* BiSI (bismuth sulfide iodide) in Pmmn: DFT-HSE06 calculated Eg (direct) 2.07 eV [experiment: BiSI (Pnma): smallest direct gap 1.63 eV (room-temperature photoluminescence peak)]
* CdSbAsO6 in P312: DFT-HSE06 calculated Eg (direct) 4.18 eV, density 6.24 g/cm³, decomposition energy (negative if stable) 18 meV per atom
* ICl (iodine chloride) in P2_1/c: HSE06+D3 calculated Eg (direct) 2.95 eV, density 4.06 g/cm³ [experiment: density 3.66 g/cm³ (β, 273 K)]
* WS2 (tungsten disulphide) in R-3m: DFT-HSE06 calculated Eg (direct) 2.28 eV [experiment: WS2 (phase not stated): smallest direct gap 1.93 eV (single crystal, 5 K, exciton transition at K point, optical absorption)]
* potassium thallium tungsten oxide (KTlWO4) in C2/m: DFT-HSE06 calculated Eg (direct) 5.24 eV, calculated band-gap energy (incl. SOC) 4.85 eV
* Li2PoF6 in P-31m: DFT-HSE06 calculated Eg (direct) 6.57 eV
* Tl2FeIF4 in P4/mmm: DFT-HSE06 calculated Eg (direct) 1.69 eV
* ilmenite LN: DFT-HSE06 calculated Eg (direct) 5.50 eV [experiment: LiNbO3 (R3c): smallest direct gap 3.8 eV (single crystal, optical absorption)]
* AgNO3 (silver(I) nitrate) in R3c: DFT-r2SCAN calculated Eg (direct) 2.39 eV
* Sr3As2O3Te3 in R3m: DFT-HSE06 calculated Eg (direct) 1.90 eV
* SrY2O4 in Pnma: DFT-HSE06 calculated Eg (direct) 5.34 eV, density 5.36 g/cm³ [experiment: band gap 6.1 eV (vacuum-ultraviolet reflectance), density 5.28 g/cm³ (ceramic, 298 K, bulk density of sintered sample, 98.8% dense)]
* SrBiO2Cl in Cmcm: DFT-HSE06 calculated Eg (direct) 4.59 eV [experiment: band gap 3.5 eV (powder)]
* tetragonal BTO: DFT-HSE06 calculated Eg (direct) 3.69 eV [experiment: smallest direct gap 3.13 eV (tetragonal, single crystal, 298 K, from k^2 extrapolation, optical absorption edge)]
* Li2GeTeO6 in R3: DFT-HSE06 calculated Eg (direct) 5.62 eV, density 4.92 g/cm³, decomposition energy (negative if stable) -21 meV per atom [experiment: band gap 4.65 eV (powder, diffuse reflectance)]
* BaMg2Se2S in Cmc21: DFT-HSE06 calculated Eg (direct) 3.55 eV
* tetragonal niobyl phosphate: r2SCAN+rVV10 calculated Eg (direct) 4.02 eV
* Hg3ZrTe2Br6 in P-3m1: DFT-HSE06 calculated Eg (direct) 3.31 eV
* ordered Rb0.5Na0.5Se in P6_3/mmc: DFT-HSE06 calculated Eg (direct) 1.50 eV
* RbLa2CuTeSe3 in Cmcm: DFT-HSE06 calculated Eg (direct) 2.04 eV
* elpasolite Cs2KCoF6: DFT-HSE06 calculated Eg (direct) 5.45 eV
* SrSiP2 in I-42d: DFT-HSE06 calculated Eg (direct) 1.82 eV
* LiCa3Cu2As3 in Amm2: DFT-HSE06 calculated Eg (direct) 1.05 eV
* sodium copper telluride (NaCu3Te2) in R-3m: DFT-r2SCAN calculated Eg (direct) 0.62 eV
* Cs2TeO3 (cesium tellurite) in P321: DFT-HSE06 calculated Eg (direct) 4.87 eV